## Fe2Co3PtNi2 (space group Pmmm), -3% biaxial strain in the (001) plane
PBEsol results
cell parameter a: 3.476 Å
unit-cell parameter b: 3.490 Å
c-axis length: 7.251 Å
crystal density: 11.34 g cm⁻³
avg. NN distance rNN: 2.456 Å
minimum first-shell distance around Ni: 2.463 Å

## ordered TiGa0.25Al0.75 (space group Pmmm), (010) biaxial strain, ε = +1%
PBE results
cell parameter a: 2.853 Å
unit-cell parameter b: 5.601 Å
c-axis length: 8.169 Å
crystal density: 4.353 g cm⁻³
avg. NN distance rNN: 2.799 Å
minimum first-shell distance around Ga: 2.800 Å

## HfWO5 (space group Pmn21), (100) biaxial strain, ε = -1%
r2SCAN results
cell parameter a: 3.861 Å
unit-cell parameter b: 3.886 Å
c-axis length: 13.07 Å
crystal density: 7.489 g cm⁻³
avg. NN distance rNN: 1.884 Å
minimum first-shell distance around Hf: 1.954 Å

## ordered W0.4Mo0.6 (space group C2/m), ε_[100] = +1.5%, uniaxial
r2SCAN results
cell parameter a: 9.951 Å
unit-cell parameter b: 3.150 Å
c-axis length: 7.096 Å
crystal density: 13.68 g cm⁻³
avg. NN distance rNN: 2.730 Å
minimum first-shell distance around W: 2.732 Å

## Na4TeO5 (space group P-1), P = 12 GPa
PBE results
cell parameter a: 5.522 Å
unit-cell parameter b: 5.477 Å
c-axis length: 8.281 Å
crystal density: 4.497 g cm⁻³
avg. NN distance rNN: 2.057 Å
minimum first-shell distance around O: 1.903 Å
lab value: Na4TeO5 (P-1): a = 5.563, b = 5.714, c = 8.462 Å (on the paper's own axes)

## ordered W0.5Mo0.5S1.5Se0.5 (space group P3m1), (0001) biaxial strain, ε = +2%
PBE+D3(BJ) results
cell parameter a: 3.243 Å
c-axis length: 24.36 Å
crystal density: 6.808 g cm⁻³
avg. NN distance rNN: 2.449 Å
minimum first-shell distance around W: 2.427 Å
maximum first-shell bond length around tungsten: 2.428 Å

## rutile NbO2 (space group P42/mnm)
PBE results
cell parameter a: 4.952 Å
c-axis length: 2.912 Å
crystal density: 5.811 g cm⁻³
avg. NN distance rNN: 2.025 Å
lab value: a = 4.84 Å (rutile), density 5.9 g/cm³ (rutile type)

## K2NaGaAs2 (space group Ibam), -3% biaxial strain in the (001) plane
PBEsol results
cell parameter a: 6.500 Å
unit-cell parameter b: 14.33 Å
c-axis length: 6.649 Å
crystal density: 3.439 g cm⁻³
avg. NN distance rNN: 2.833 Å
minimum first-shell distance around Na: 2.900 Å
lab value: K2NaGaAs2 (Ibam): a = 6.733, b = 14.809, c = 6.574 Å (diffraction, on the paper's own axes); unstrained K2NaGaAs2 (Ibam): density 3.25 g/cm³ (X-ray density)

## ordered Ta0.5Nb0.5W (space group F-43m)
PBEsol results
cell parameter a: 6.411 Å
crystal density: 16.17 g cm⁻³
avg. NN distance rNN: 2.776 Å
minimum first-shell distance around Nb: 2.776 Å
maximum first-shell bond length around niobium: 2.776 Å

## LiPN2 (space group I-42d), -1.5% biaxial strain in the (001) plane
PBE results
cell parameter a: 4.492 Å
c-axis length: 7.443 Å
crystal density: 2.916 g cm⁻³
avg. NN distance rNN: 1.756 Å
minimum first-shell distance around P: 1.651 Å
maximum first-shell bond length around phosphorus: 1.651 Å
lab value: unstrained LiPN2 (I-42d): a = 4.575, c = 7.118 Å (diffraction)

## ferroelectric orthorhombic ZrO2, ε_[001] = +1.5%, uniaxial
PBE results
cell parameter a: 5.311 Å
unit-cell parameter b: 5.077 Å
c-axis length: 5.205 Å
crystal density: 5.831 g cm⁻³
avg. NN distance rNN: 2.077 Å
minimum first-shell distance around Zr: 2.044 Å
lab value: ZrO2 (Pca21): a = 5.26, b = 5.068, c = 5.077 Å (diffraction, on the paper's own axes); unstrained ZrO2 (monoclinic, P21/c): density 5.83 g/cm³ (theoretical (fully dense))

## 1T-HfS2, ε_[1-100] = -2%, uniaxial
PBE+D3(BJ) results
cell parameter a: 3.548 Å
c-axis length: 5.772 Å
crystal density: 6.327 g cm⁻³
avg. NN distance rNN: 2.520 Å
minimum first-shell distance around Hf: 2.520 Å
maximum first-shell bond length around hafnium: 2.535 Å
lab value: unstrained HfS2 (hexagonal, P-3m1): a = 3.64, c = 5.84 Å, density 6.03 g/cm³ (theoretical density)

## wurtzite InN (space group P63mc)
PBE+D3(BJ) results
cell parameter a: 3.558 Å
c-axis length: 5.749 Å
crystal density: 6.789 g cm⁻³
avg. NN distance rNN: 2.169 Å
minimum nearest-neighbour distance for In: 2.169 Å
lab value: a = 3.548, c = 5.703 Å, density 6.88 g/cm³

## RhCo2 (space group P-6m2), ε_[0001] = +2%, uniaxial
PBE results
cell parameter a: 2.603 Å
c-axis length: 25.32 Å
crystal density: 9.871 g cm⁻³
avg. NN distance rNN: 2.535 Å
minimum first-shell distance around Rh: 2.603 Å
maximum first-shell bond length around rhodium: 2.655 Å

## tetragonal PbTiO3, ε_[110] = +1.6%, uniaxial
PBEsol results
cell parameter a: 3.909 Å
c-axis length: 4.102 Å
crystal density: 8.030 g cm⁻³
avg. NN distance rNN: 2.009 Å
minimum first-shell distance around Ti: 1.783 Å
maximum first-shell bond length around titanium: 1.977 Å
lab value: unstrained PbTiO3 (P4mm): density 7.96 g/cm³; unstrained PbTiO3 (P4mm): a = 3.899, c = 4.15 Å (298 K, diffraction)

## Cu2CdSnO4 (space group C2/m), (001) biaxial strain, ε = +0.75%
PBE results
cell parameter a: 12.01 Å
unit-cell parameter b: 3.318 Å
c-axis length: 5.955 Å
crystal density: 6.022 g cm⁻³
avg. NN distance rNN: 1.951 Å
minimum first-shell distance around Cu: 1.873 Å